BaMg2O3 in Immm was studied in DSH, where its theoretical VBM–CBM gap equals 6.16 eV.
Experiment gives LiZnN (F-43m) a band gap of 1.98 eV (photoacoustic spectroscopy). half-Heusler LiZnN was studied in GW (G0W0 from PBEsol), where its theoretical lowest direct band-gap energy E_dir equals 1.482 eV.
Within DFT (r2SCAN), In4CN2O in I-42m is found to have an average volume per atom of 16.0 Å3/atom.
Ba2CuNiGe6 in Amm2 (at 4 GPa) was studied in MACE-MPA-0 (machine-learned potential), where its lowest Γ-point phonon frequency excluding acoustic modes (imaginary reported as negative) equals 69.19 1/cm.
In5AlN6 in P3m1 was studied in DFT (PBEsol), where its average volume per atom equals 14.6 Å3/atom.
Rb4BiAsSb4 in Fmm2 was studied in TPSSh, where its theoretical VBM–CBM gap equals 0.63 eV.
HfNbSe2Te2 in P-3m1 was studied in HSE06+D3(BJ), where its electronic DOS in a window of about ±0.2 eV centered on the Fermi energy equals 0.444 states/eV per atom, its G_Hill equals 34.82 GPa, its modulus of elasticity (Hill average) equals 83.31 GPa, its elastic tensor component C11 equals 106.8 GPa, its elastic tensor component C12 equals 22.01 GPa and its elastic tensor component C13 equals 20.78 GPa.
LaHCl2 in P63/mmc was studied in optB88-vdW, where its theoretical VBM–CBM gap equals 3.93 eV.
ZrPtAg in I4mm was studied in hybrid DFT (HSE06), where its theoretical VBM–CBM gap equals 0.00 eV.
Ag2GeTeO6 in R3 was studied in r2SCAN+D3(BJ)-ATM, where its formation energy per atom equals -1.05 eV/atom.
Within HLE16, Sn2TiS5Se in Cm (remark: doubtful) is found to have an effective mass of electrons of 1.62 m0.
RhCu in R-3m was studied in BEEF-vdW, where its theoretical VBM–CBM gap equals 0.00 eV.